NbMoN₂ (niobium molybdenum nitride) (No. 194); MACE-MPA-0 (machine-learned potential) (remark: without LO-TO splitting); highest zone-center phonon frequency: 565 cm⁻¹
Mg3ZnO4 (Pm-3m), +2% biaxial strain in the (001) plane; PET-OMat-S (machine-learned potential) (remark: without LO-TO splitting); highest zone-center phonon frequency: 525 cm⁻¹
SrTiO₃ (strontium titanium oxide) (No. 99), +0.8% biaxial strain in the (001) plane; MACE-MPA-0 (machine-learned potential) (remark: without LO-TO splitting); highest zone-center phonon frequency: 539 cm⁻¹ [experiment: unstrained SrTiO3 (cubic perovskite, Pm-3m): highest zone-centre phonon = 546 cm⁻¹ (earlier experimental reports)]
TaSe₂ (tantalum selenide), two-dimensional (2D) nanosheet, -2% uniaxial strain in its plane, at right angles to a shortest lattice vector; PBEsol (remark: without LO-TO splitting); highest zone-center phonon frequency: 263 cm⁻¹